Simulation summary

formula & symmetry & system & functional & remark & result & observed \\
\hline
Bi2Te4Zn & - & two-dimensional crystal, +2.4% biaxial strain in its plane & PBE & - & electron affinity 4.6 eV & - \\
copper aluminate & Fd-3m & on the lattice of CuCr2O4 & PBEsol & - & mean distance to the nearest neighbour 1.955 Å; mean distance from the Al site to its 6 nearest neighbours 1.947 Å & - \\
niobium disulphide & P-3m1 & - & rev-vdW-DF2 & without LO-TO splitting & highest zone-center phonon 394 cm⁻¹ & NbS2 (3-layer polytype, R3m): highest zone-centre phonon = 450 cm⁻¹ (Raman spectroscopy) \\
HfZn & Pm-3m & - & WC & - & longitudinal speed of sound in a polycrystal 4.117 km/s; transverse speed of sound in a polycrystal 2.112 km/s; elastic Debye temperature 272.1 K & - \\
Ga4TeSeS2 & P3m1 & -1% biaxial strain in the (0001) plane & PBE+D3(BJ) & - & energy relative to the unstrained cell 1.893 meV/atom; mean in-plane stress, positive in tension -1.154 GPa & - \\
CaCu5-type LaCo5 & P6/mmm & - & PET-OMat-S (machine-learned potential) & - & volume 14 Å³ per atom & volume = 14.96 Å³/atom (diffraction) \\
HfN2Zr & P4/mmm & on the lattice of ZrTiN2 & LDA & - & density of states within about 0.2 eV of the Fermi level 0.273 states/eV per atom; mean Fermi velocity 11.18 10⁵ m/s & - \\
MoReS4 & P-6m2 & - & LDA & - & density of states within about 0.2 eV of the Fermi level 0.560 states/eV per atom & - \\
FeNbO4 & Cmmm & no spin & WC & - & calculated band gap 0.0 eV & FeNbO4 (alloy, Pbcn): band gap = 2.08 eV (photoelectrochemical spectral response) \\
CoMgO2 & P3m1 & - & PBE & not the ground state & largest spin moment on one atom 2.383 μB; hole mass (harmonic mean over directions) 3.784 m_e & - \\
B2CoRu & P21/m & - & MACE-MPA-0 (machine-learned potential) & without LO-TO splitting & highest zone-center phonon 582 cm⁻¹ & - \\
CuV2S4 & Fd-3m & at 4.5 GPa & HSEsol & - & largest spin moment on one atom 1.534 μB & - \\